Formula	Symmetry	System	experiment	Theory	Remark	Result
C12H14N4O6Zn	P-1, triclinic	-	-	r2SCAN+D3(BJ)	-	longest distance from Zn to its first shell of neighbours 2.111 Å
α-CdP2	-	at a pressure of 2 GPa	CdP2 (Pna21) at ambient pressure: volume = 23.07 Å³/atom (diffraction)	HSE06	-	volume 22.7 Å³/atom
Ce2Se2BrCl	P-4m2, tetragonal	under uniaxial strain of -2% in the [001] direction	-	PBEsol	-	mean transverse strain 0.528 %
Au2TlKI4	I222, orthorhombic	-	-	PET-OMAD-S (machine-learned potential)	-	energy of formation -0.61 eV/atom
MoTiS2Te2	P-6m2, hexagonal	-	-	HSE06	doubtful: it includes the strain energy of another functional's geometry	energy of formation -0.78 eV/atom
CsGeO6I	P312	-	-	vdW-DF3-opt2	doubtful	hole mass (harmonic mean over directions) 2.788 m_e
Ta2SrBa3O9	P63/m, hexagonal	-	-	PBEsol	-	mean electron mass 1.45 m_e
AlGa2InP2N2	P2, monoclinic	-	-	AM05	-	calculated band gap 0.00 eV
TaScCa2O6	P4/mmm, tetragonal	-	-	mBJ	doubtful	hole mass (harmonic mean over directions) 1.605 m_e
Sc2Ag2Cu2InGa	P-4m2	-	-	HSE06	-	density of states within about 0.2 eV of the Fermi level 0.280 states/eV per atom; elastic constant C11 166.1 GPa; elastic constant C12 39.32 GPa; elastic constant C13 85.37 GPa; elastic constant C33 122.6 GPa; elastic constant C44 60.88 GPa
NaLi2MoO4	P-421m	-	-	r2SCAN	-	density of states within about 0.4 eV of the Fermi level 0.183 states/eV per atom; spin polarisation near the Fermi level 75.26 %; largest spin moment on one atom 0.746 μB; energy relative to the I-42m order 414.0 meV/atom
Ni5Pu	P6/mmm, hexagonal	(0001) plane strained biaxially by +0.5%	-	PBEsol+SOC	-	net moment 0.47 μB/atom
ZrYBa2O6	C2/m, monoclinic	at a pressure of 10 GPa	-	PBEsol	doubtful: the average over energy may be far from the value at the Fermi level itself, and can even change the other way	density of states within about 0.2 eV of the Fermi level 1.034 states/eV per atom
TaTcIrIn	P42/mmc	-	-	mBEEF	-	density of states within about 0.2 eV of the Fermi level 0.129 states/eV per atom
Cu3Ag3P2S8	P1, triclinic	-	-	PBEsol	-	volume 18.6 Å³/atom
NiSeTe	P213, cubic	-	-	r2SCAN	-	energy of formation -0.20 eV/atom
PdCoFe10	P-1, triclinic	-	-	r2SCAN	-	density 8.335 g/cm³; mean distance to the nearest neighbour 2.464 Å; lattice constant a 4.795 Å; lattice constant b 5.775 Å; lattice constant c 6.280 Å; mean distance from the Pd site to its 8 nearest neighbours 2.545 Å
VHf3S2Se6	P3m1, trigonal	-	-	HSE06+D3(BJ)	-	net moment 0.08 μB/atom
Ru2MoNb3	P4/mmm, tetragonal	under uniaxial strain of +1.5% in the [001] direction	-	PET-OMAD-S (machine-learned potential)	-	energy relative to the unstrained cell 2.633 meV/atom; uniaxial stress, positive in tension 3.536 GPa
GaKSiS4	I-4, tetragonal	I-4-type order, 33% pairs of dissimilar atoms	-	HSE12s	-	calculated band gap 3.77 eV
Xe	P63/mmc, hexagonal	(0001) plane strained biaxially by -1.2%	-	LDA	-	volume 48.4 Å³/atom
GaAl3Cd2Te8	C2, monoclinic	-	-	PET-MAD-S 1.6 (machine-learned potential)	-	volume 32.9 Å³/atom
LaGd2SnO	P4/mmm	-	-	r2SCAN	not the ground state	energy of formation -1.59 eV/atom
BaTiIrGa	F-43m	-	-	HSE06	-	density 9.664 g/cm³; mean distance to the nearest neighbour 2.922 Å; lattice constant a 6.748 Å; mean distance from the Ba site to its 8 nearest neighbours 2.922 Å
PdNiFe2	P4/mmm, tetragonal	-	-	SCAN+rVV10	-	volume 12.2 Å³/atom
Cu3Al5	C2/m	at 16 GPa	-	PBEsol	-	calculated band gap 0.00 eV
ZnPdLa2Sb2O2	P-4m2, tetragonal	-	-	PBEsol	-	volume 20.5 Å³/atom
Ir2Co3PtAl2	Pmmm	-1% biaxial strain in the (001) plane	-	r2SCAN	-	lattice constant a 3.671 Å; lattice constant b 3.673 Å; lattice constant c 7.741 Å; density 12.89 g/cm³; mean distance to the nearest neighbour 2.597 Å; shortest distance from Ir to its first shell of neighbours 2.597 Å
TiNbO4	I-4m2	-	-	TPSS	doubtful: it includes the strain energy of another functional's geometry	energy of formation -2.80 eV/atom
ZnAuPtNi	P4/mmm, tetragonal	non-spin-polarized	-	PBEsol	-	volume 13.9 Å³/atom
Zn2Nb3	I4/mmm, tetragonal	fixed Nb3Au2 cell	-	HSE06	-	calculated band gap 0.00 eV
Si3Bi4	P-43m, cubic	-	-	PET-OMat-S (machine-learned potential)	-	lowest optical phonon at the zone centre (negative if imaginary) 45.00 cm⁻¹